First-principles data

| Formula | Symmetry | Case | Method | Calculated Eg [eV] | experimental value |
|---|---|---|---|---|---|
| orthorhombic ZrTi5Ga2N2 | Amm2 | - | r2SCAN meta-GGA | 0.00 | - |
| B8 MgO | - | - | AK13 | 4.91 | MgO (magnesia, Fm-3m): band gap = 7.8 eV |
| tetragonal YOF | P4/nmm | under +4.5% shear between [110] and [001] | r2SCAN meta-GGA | 5.60 | unstrained YOF (R-3m): band gap = 7.2 eV (powder) |
| ScAgTe2 | P-3m1 | - | r2SCAN+rVV10 | 0.46 | - |
| rhombohedral AgCuAl4 | R-3m | at the lattice parameters of RuCuAl4 | HSE06 hybrid DFT | 0.00 | - |
| cubic In4SbN3 | P-43m | - | TASK | 0.00 | - |
| tetragonal GaBAs2 | P-4m2 | P = 9 GPa | PBE0-1/3 | 2.19 | - |
| cubic Ta6NiPt | Pm-3 | - | M06-SX | 0.00 | - |
| orthorhombic BaAlGaSe4 | Ama2 | [001] axis strained uniaxially by -3% | HSE06 hybrid DFT | 3.29 | - |
| rhombohedral HgZn3SeTe3 | R3m | - | evGW0@r2SCAN | 0.82 | - |
| cubic TiOsIrAl | F-43m | - | DFT-LDA | 0.00 | - |
| tetragonal Al2AsSb | P-4m2 | - | HSE06 hybrid DFT | 1.35 | - |
| CaTa2O6 | P4/mmm | - | HSE06 hybrid DFT | 3.52 | CaTa2O6 (phase not stated): band gap = 4.0 eV |
| ZnIn2SnAs4 | I-42m | - | HISS+SOC | 0.67 | - |
| monoclinic Ga3Te2 | C2/m | - | HSE06 hybrid DFT | 0.00 | - |
| Sc3AlN4 | C2/m | +0.75% biaxial strain in the (001) plane | HSE06 hybrid DFT | 1.31 | - |
| monoclinic AlS | C2/m | - | HSE06+D3(BJ) | 2.00 | - |
| Ga5N4As | Imm2 | - | optB88-vdW | 0.00 | - |
| tetragonal Si3CGe2 | I-4m2 | - | r2SCAN+rVV10+SOC | 0.00 | - |
| tetragonal WCu2In | P4/mmm | at the lattice parameters of WIr2In | HSE12s+SOC | 0.00 | - |
| orthorhombic RhPdZnIn | Cmm2 | - | HSE06 hybrid DFT | 0.00 | - |
| CdTl4Sb4S | R3m | - | HSE12s | 0.00 | - |
| MgYNiCu | F-43m | - | SCAN | 0.00 | - |
| cubic La3AlO | Pm-3m | under +3.38% shear between [110] and [001] | HISS | 0.00 | - |